crystal	space group	case	measured	functional	remark	result
ordered TiS₁.₅Se₀.₅	#156	-	-	PBE+D3(BJ)	-	density 3.947 g/cm³; mean distance to the nearest neighbour 2.448 Å; lattice constant a 3.343 Å; lattice constant c 11.77 Å; mean distance from the Ti site to its 6 nearest neighbours 2.462 Å
VNbO₅	#6	ε_biax = +1.6% in the (001) plane	-	PBE	-	hole mass (harmonic mean over directions) 2.094 m_e
Sb₂FeGaO₆	#146	ε_biax = -3% in the (0001) plane	-	HSE06	-	theoretical band gap 2.7 eV
half-Heusler TiPtGe	#216	uniaxially strained by +2.4% along [001]	-	r2SCANh	-	theoretical band gap 1.6 eV
AlTaO₄	#12	uniaxially strained by -1.5% along [010]	-	mBJ	-	theoretical smallest direct gap 5.735 eV
HfZrCo₆B	#99	-	-	PBE	-	density 9.678 g/cm³; mean distance to the nearest neighbour 2.231 Å; lattice constant a 3.848 Å; lattice constant c 7.346 Å; mean distance from the Co site to its first shell of neighbours 2.498 Å
HfTa₂MoC₄	#160	uniaxially strained by -1.5% along [11̄00]	-	r2SCAN	-	density of states within about 0.2 eV of the Fermi level 0.303 states/eV per atom; energy relative to the unstrained cell 4.039 meV/atom; uniaxial stress, positive in tension -7.723 GPa
CdPb₃TeSe₃	#8	-	-	PBEsol	doubtful	volume 30 Å³/atom
1T-RhTe2	P-3m1	-	RhTe2 (Pa-3): volume 22.27 Å³/atom (diffraction)	vdW-DF2	doubtful: it relaxed to a cell whose proportions differ from the given one's by over 8%	volume 29 Å³/atom
CsMnPO₄	#62	-	-	r2SCAN	-	net magnetic moment 0.0 μB/atom
ScPbPBr₂	#187	lattice fixed to that of ScPbPI₂	-	rVV10	-	hole mass (harmonic mean over directions) 1.370 m_e
V2Mo2SSe7	P3m1	-	-	r2SCAN+rVV10	-	theoretical band gap 0.0 eV
BaSrZrSnO6	F-43m	-1.2% biaxial strain in the (001) plane	-	PBEsol	-	density 6.391 g/cm³; mean distance to the nearest neighbour 2.209 Å; shortest distance from O to its first shell of neighbours 2.029 Å; longest distance from O to its first shell of neighbours 2.082 Å; strain normal to the (001) plane 0.706 %
calomel (HgCl)	-	-	formation enthalpy -265.22 kJ/mol for Hg2Cl2 (298 K)	r2SCAN+rVV10	doubtful: it includes the strain energy of another functional's geometry	formation energy -0.7 eV/atom
2H-GaP	-	-	GaP (zincblende, F-43m): Debye temperature 468 K	LDA	-	elastic Debye temperature 437.4 K
Cs2CdSe2O6	R-3m	-	-	PBE	doubtful	hole mass (harmonic mean over directions) 6.609 m_e